calcium nitride hydride (Ca2NH) (#227) was studied in GW (G0W0 from r2SCAN), where its computed band gap equals 2.9 eV.
TmAgTe2 (P63mc) was studied in r2SCAN+rVV10 (remark: 4f levels left out), where its computed band gap equals 1.3 eV.
Within DD-r2SCANH with spin-orbit coupling, NOI (Pnma) is found to have a computed band gap of 1.9 eV.
Within HSE06 hybrid DFT, NiPtSi2S2 (#4) is found to have a computed band gap of 1.2 eV.
Within HSE06 hybrid DFT, MgGaSe2Br (#156) is found to have a computed band gap of 2.0 eV.
CuMnVO5 (#15) was studied in r2SCAN meta-GGA, where its computed band gap equals 0.2 eV.
CsYMgTe3 (#63) was studied in HSE06 hybrid DFT, where its computed band gap equals 2.5 eV.
MgSn2F6 (Pmn21) was studied in HSE06 hybrid DFT, where its computed band gap equals 5.4 eV.
Within r2SCAN+rVV10, Hg3Ga4Se9 (C2) is found to have a computed band gap of 1.1 eV.
Within r2SCAN meta-GGA, Zr6RuZn2 (#190) is found to have a computed band gap of 0.0 eV.
Within HSE06 hybrid DFT, KNaZn2Sb2 (P-3m1) is found to have a computed band gap of 1.4 eV.
PbPdF6 (#148) was studied in HSE06 hybrid DFT, where its computed band gap equals 3.5 eV.
Li2CuVS4 (#82) was studied in r2SCAN+rVV10, where its computed band gap equals 0.8 eV.
Within HSE06 hybrid DFT, Hg3Te2Br2 (#199) is found to have a computed band gap of 2.7 eV. In experiments on it, the band gap is 2.7 eV (cubic).
CuIrS2 (#62) was studied in HSE06 hybrid DFT, where its computed band gap equals 1.4 eV.
K2SeBr6 (Fm-3m) was studied in DD-RSH-CAM with spin-orbit coupling, where its computed band gap equals 2.9 eV.
Within HSEsol, Hg2MoSe2 (#194) is found to have a computed band gap of 0.5 eV.
La2MoO6 (#121) was studied in r2SCANh, where its computed band gap equals 4.9 eV. Experimentally, it has a band gap of 3.65 eV (powder, absorption edge from reflection spectrum).
RbCaSb (#129) was studied in HSE06 hybrid DFT, where its computed band gap equals 2.2 eV.
NiMnAc2O6 (Fm-3m) was studied in r2SCAN+U, where its computed band gap equals 1.5 eV.
VS2Br2 (C2/m) was studied in r2SCAN+rVV10, where its computed band gap equals 1.3 eV.
Within r2SCAN+rVV10, Na3La5Sb6 (#146) is found to have a computed band gap of 0.6 eV.
Li2MnSnSe4 (#82) was studied in HSE06 hybrid DFT, where its computed band gap equals 2.5 eV. Measurements on Li2MnSnSe4 (orthorhombic) find a band gap of 2.03 eV.
KBi3O4F2 (Cm) was studied in G0W0 with spin-orbit coupling, where its computed band gap equals 3.6 eV.